First-principles data

Q: What does PBEsol on HSE06 bands+SOC give for MgZnO2 (C2/m)?
A: The electron mobility at 300 K (mean over directions) is 261.7 cm²/(V s), the electron mobility at 300 K (along the stress) is 256.6 cm²/(V s) and the electron mobility at 300 K (across the stress, on average) is 264.2 cm²/(V s).

Q: What does PBEsol on HSE06 bands+SOC give for ZnSiP2 (P-4m2) (remark: doubtful)?
A: The electron mobility at 300 K (mean over directions) is 235.1 cm²/(V s), the electron mobility at 300 K (in the basal plane) is 333.9 cm²/(V s), the electron mobility at 300 K (along c) is 37.42 cm²/(V s), the hole mobility at 300 K (mean over directions) is 273.4 cm²/(V s), the hole mobility at 300 K (in the basal plane) is 267.1 cm²/(V s) and the hole mobility at 300 K (along c) is 286.0 cm²/(V s).
When ZnSiP2 (I-42d) is measured, the hole mobility is 25 cm²/(V s) (295 K). When ZnSiP2 (chalcopyrite, I-42d) is measured, the electron mobility is 100 cm²/(V s).

Q: What does PBEsol on HSE06 bands+SOC give for HfSiC2 (P3m1) ([0001] axis strained uniaxially by +0.5%) (remark: doubtful)?
A: The electron mobility at 300 K (mean over directions) is 600.2 cm²/(V s) and the electron mobility at 300 K (across the stress, on average) is 831.6 cm²/(V s).

Task: estimate the PBEsol on HSE06 bands+SOC result for Ga2AlP3 (I-4m2) (biaxially strained by +3% in the (001) plane).
Answer: electron mobility at 300 K (mean over directions) 350.3 cm²/(V s), electron mobility at 300 K (in the strained plane, on average) 475.8 cm²/(V s), electron mobility at 300 K (normal to the strained plane) 99.34 cm²/(V s), hole mobility at 300 K (mean over directions) 455.0 cm²/(V s), hole mobility at 300 K (in the strained plane, on average) 369.5 cm²/(V s) and hole mobility at 300 K (normal to the strained plane) 626.1 cm²/(V s)

Q: What does PBEsol on HSE06 bands+SOC give for CaSr2As2 (P-3m1)?
A: The electron mobility at 300 K (mean over directions) is 67.94 cm²/(V s), the electron mobility at 300 K (in the basal plane) is 67.84 cm²/(V s), the electron mobility at 300 K (along c) is 68.15 cm²/(V s), the hole mobility at 300 K (mean over directions) is 57.87 cm²/(V s), the hole mobility at 300 K (in the basal plane) is 24.22 cm²/(V s) and the hole mobility at 300 K (along c) is 125.2 cm²/(V s).

Q: What does PBEsol on HSE06 bands+SOC give for ZnSiN2 (R3m) (biaxially strained by -1.5% in the (10-10) plane)?
A: The electron mobility at 300 K (mean over directions) is 330.4 cm²/(V s), the electron mobility at 300 K (in the strained plane, on average) is 276.8 cm²/(V s), the electron mobility at 300 K (normal to the strained plane) is 437.6 cm²/(V s), the hole mobility at 300 K (mean over directions) is 80.35 cm²/(V s), the hole mobility at 300 K (in the strained plane, on average) is 94.21 cm²/(V s) and the hole mobility at 300 K (normal to the strained plane) is 52.62 cm²/(V s).

Q: What does PBEsol on HSE06 bands+SOC give for wurtzite InN (under +3% shear between [1-100] and [0001]) (remark: doubtful: the differences between the cells may be largely numerical noise or rounding)?
A: The electron mobility at 300 K (mean over directions) is 5545 cm²/(V s).
When InN (wurtzite, P63mc) is measured, the electron mobility is 3200 cm²/(V s) (298 K, low doping).

Q: What does PBEsol on HSE06 bands+SOC give for GaAlN2 (P3m1) (biaxially strained by +1.2% in the (10-10) plane)?
A: The electron mobility at 300 K (mean over directions) is 1225 cm²/(V s), the electron mobility at 300 K (in the strained plane, on average) is 1219 cm²/(V s), the electron mobility at 300 K (normal to the strained plane) is 1237 cm²/(V s), the hole mobility at 300 K (mean over directions) is 80.80 cm²/(V s), the hole mobility at 300 K (in the strained plane, on average) is 36.03 cm²/(V s) and the hole mobility at 300 K (normal to the strained plane) is 170.3 cm²/(V s).
Experiment gives Al0.5Ga0.5N (alloy, P63mc) an electron mobility of 74 cm²/(V s) (film, 4.4e+18 carriers per cm³, n-type, Si-In co-doped). Experiment gives Al0.5Ga0.5N (alloy, wurtzite, P63mc) a hole mobility of 2.7 cm²/(V s) (film, 2.2e+17 carriers per cm³, p-type, Mg-doped, on AlN/sapphire template).